Simulation summary

Within r²SCAN, a neutral O interstitial in Sr2ScTiO6 (space group C2/m) (30-atom cell, from the pure elements) is found to have a ΔE$_{f}$ of 0.42 eV.

A neutral P vacancy defect (v$_{P}$) (4-fold site) in Ca$_{2}$ScPt$_{7}$P$_{3}$ (space group I$\bar{4}$m2, no. 119) (26-atom cell, from the pure elements) was studied in OFR2 (remark: doubtful: it includes the strain energy of another functional's geometry), where its ΔE$_{f}$ equals 3.43 eV.

In experiments on undoped InGaZnO4 (R-3m), the band gap is 3.27 eV (powder, optical gap). Si on the Ga site (Si$_{Ga}$) in IGZO (space group Cmcm, no. 63) (1 in 4) was studied in HSE, where its computed largest energy gap near the Fermi level equals 2.389 eV and its computed energy separation between the highest filled and lowest empty states equals 0.000 eV.

P on the C site (P$_{C}$) (site 5 of 8) in TaSiC$_{2}$ (space group Cm, no. 8) (1 in 24) was studied in r²SCAN, where its substitution energy E$_{sub}$ equals 1.18 eV.

Within mBEEF, Zn on the Cd site (Zn$_{Cd}$) in BeCd$_{4}$Te$_{5}$ (space group I$\bar{4}$, no. 82) (1 in 12) (remark: doubtful: it includes the strain energy of another functional's geometry) is found to have a substitution energy E$_{sub}$ of 0.12 eV.

Y2NiPd7P4 (space group C2/m) (far pair) was studied in BLYP, where its density of states within about 0.4 eV of the Fermi energy equals 0.426 states/eV per atom.

Within HISS, RhPt$_{2}$Zn (10$\bar{1}$0) (space group R$\bar{3}$m, no. 166) (7.9 Å film) (remark: doubtful: it includes the strain energy of another functional's geometry) is found to have a specific surface energy of 1.82 J m-2.

Within HSE, Nb$_{2}$Mo$_{3}$ (11$\bar{2}$0) (space group R$\bar{3}$m, no. 166) (9.0 Å film) is found to have a computed energy band gap of 0.00 eV.

Within PET-OMat-S (machine-learned potential), Ag$_{2}$Se$_{2}$S (space group C2/m, no. 12) is found to have an E$_{f}$ of 0.00 eV/atom.

A neutral Hf vacancy defect (v$_{Hf}$) in half-Heusler HfRuSb (24-atom cell, from the pure elements) was studied in DFT-LDA (remark: doubtful: it includes the strain energy of another functional's geometry), where its ΔE$_{f}$ equals 3.27 eV.

Within r²SCAN, the (110) surface of BaCu4P2 (space group C2/m) (3.8 Å film) is found to have a density of states within about 0.2 eV of the Fermi energy of 0.237 states/eV per atom.

Within HISS, the (010) surface of FeAsSe (space group P21/c) (11.6 Å film) is found to have an ionization potential (IP) of 5.03 eV.